Simulation summary

PBE predicts that BaPI (Cc) (+2.4% equibiaxial strain in (010), other strain components zero) has a mean distance to the nearest neighbour of 2.894 Å, a shortest distance from I to its first shell of neighbours of 2.636 Å and a longest distance from I to its first shell of neighbours of 2.636 Å.
Experiment gives SiC (F-43m) a formation enthalpy of -65.3 kJ/mol, or -0.338 eV/atom (cubic, beta, 298.15 K). revPBE gives 3C-silicon carbide a formation energy of -0.23 eV per atom.
PBE predicts that Ga$_{2}$AlPAs$_{2}$ (P3m1) (-1.2% strain applied along the [0001] axis) (remark: doubtful) has a mean electronic relative permittivity of 11.45.
PBE+D3(BJ) gives Hf2SSe2Te (P3m1) (+1.2% biaxial strain in the (0001) plane) a lattice constant a of 3.755 Å, a lattice constant c of 12.27 Å, a density of 7.477 g/cm³, a mean distance to the nearest neighbour of 2.666 Å, a shortest distance from Te to its first shell of neighbours of 2.878 Å and a longest distance from Te to its first shell of neighbours of 2.878 Å.
LAK gives a free-standing 2D crystal of ordered In$_{0.5}$Ga$_{0.5}$Se (remark: doubtful) an electron affinity of 4.40 eV.
When unstrained Co (A1, Fm-3m) is measured, the band gap is 0 eV (metallic, no gap). PBE gives face-centered cubic cobalt (+0.5% strain applied along the [111] axis) a calculated band gap of 0.00 eV.
PET-MAD-S 1.6 (machine-learned potential) predicts that Mg$_{3}$Cd$_{3}$SeTe$_{5}$ (P3m1) ((10$\bar{1}$0) in-plane biaxial strain of +2.4%) has a volume of 34.2 Å³ per atom.
PET-OMat-S (machine-learned potential) predicts that BiSbSTe$_{2}$ (R3m) (remark: without LO-TO splitting) has a highest zone-center phonon frequency of 171 cm⁻¹.
PBE predicts that NiTaC2 (Pnma) has a formation energy of 0.30 eV per atom.
PET-MAD-S 1.6 (machine-learned potential) gives NaAg$_{4}$I$_{5}$ (C2/m) a lowest optical phonon at the zone centre (negative if imaginary) of 30.85 cm⁻¹.
PBE gives ordered Sn$_{0.75}$Si$_{0.25}$O$_{2}$ (C2/m) (remark: doubtful) a static dielectric constant of 14.7.
PBEsol predicts that CaCdS$_{2}$O$_{8}$ (Amm2) has a mean electron effective mass of 0.52 electron masses.
rSCAN gives tetragonal potassium hexachlorostannate (+3% strain applied along the [001] axis) a mean electron effective mass of 0.68 electron masses.
Measurements on unstrained AlN (P63mc) find a volume of 10.43 Å³/atom (diffraction). MACE-MPA-0 (machine-learned potential) predicts that wurtzite aluminum nitride (P6$_{3}$mc) ((0001) in-plane biaxial strain of -1%) has a volume of 10.5 Å³ per atom.
PBEsol gives Ni3Cd3Te4 (Pm) (-2.4% biaxial strain in the (010) plane) a longest distance from Cd to its first shell of neighbours of 3.514 Å and a strain normal to the (010) plane of 1.877 %.
LDA gives Zr$_{6}$C$_{5}$N (C2/m) a mean distance from the Zr site to its 6 nearest neighbours of 2.312 Å.
In the lab, LiNbO2 (P63/mmc) shows a = 2.921, c = 10.459 Å (diffraction). PBEsol predicts that layered lithium niobite has a lattice constant a of 2.891 Å, a lattice constant c of 10.39 Å, a density of 5.821 g/cm³ and a mean distance to the nearest neighbour of 2.110 Å.
HSE06 predicts that K$_{2}$TaSbO$_{6}$ (Fm$\bar{3}$m) has a calculated smallest direct gap of 4.309 eV.
PBEsol gives NaLaZr$_{2}$O$_{6}$ (P4/mmm) (at the lattice parameters of NaLaTi$_{2}$O$_{6}$) a calculated band gap of 3.20 eV.
rVV10 predicts that Ta$_{2}$TiVC$_{4}$ (Pmmm) has a density of states within about 0.2 eV of the Fermi level of 0.380 states/eV per atom.
PBE gives CrFeCuGa (P4mm) (at a pressure of 4 GPa) a volume of 12.7 Å³ per atom.
SevenNet-l3i5 (machine-learned potential) gives SrCaZr$_{2}$O$_{6}$ (Imm2) a lowest optical phonon at the zone centre (negative if imaginary) of 23.37 cm⁻¹.
B3LYP predicts that Cd$_{3}$SeTe$_{2}$ (I$\bar{4}$m2) has a calculated smallest direct gap of 1.684 eV.
SevenNet-0 (machine-learned potential) predicts that FeSi-type RuGe ((111) in-plane biaxial strain of +1%) has a volume of 14.8 Å³ per atom.
PET-MAD-S 1.6 (machine-learned potential) predicts that magnesium germanium nitride (P3m1) ((0001) in-plane biaxial strain of +0.8%) has a volume of 12.1 Å³ per atom.
PBEsol gives Fe$_{3}$Co$_{6}$InAl$_{2}$ (Immm) a longest distance from In to its first shell of neighbours of 2.873 Å.
In experiments on unstrained CaPd2P2 (I4/mmm), a = 4.138 Å (powder X-ray diffraction). PBEsol predicts that CaPd$_{2}$P$_{2}$ (I4/mmm) ((001) in-plane biaxial strain of +1%) has a lattice constant a of 4.157 Å, a lattice constant c of 9.530 Å, a density of 6.351 g/cm³, a mean distance to the nearest neighbour of 2.477 Å, a shortest distance from P to its first shell of neighbours of 2.178 Å and a longest distance from P to its first shell of neighbours of 2.448 Å.
r²SCAN predicts that ZrNb$_{5}$N$_{6}$ (R32) has a volume of 11.1 Å³ per atom.
PET-OMat-S (machine-learned potential) predicts that SiGe3O8 (Immm) (at 1.5 GPa) has a volume of 9.3 Å³ per atom.
LDA gives PdPtGeSi (Pm) (-3.6% strain applied along the [001] axis) a density of states within about 0.4 eV of the Fermi level of 0.281 states/eV per atom.
SCAN predicts that Fe$_{2}$CS (Pmc2$_{1}$) (remark: doubtful: it includes the strain energy of another functional's geometry) has a formation energy of 0.21 eV per atom.
PBEsol gives Na$_{4}$FeO$_{3}$ (Cc) (+2% strain applied along the [001] axis) a mean electron effective mass of 0.45 electron masses.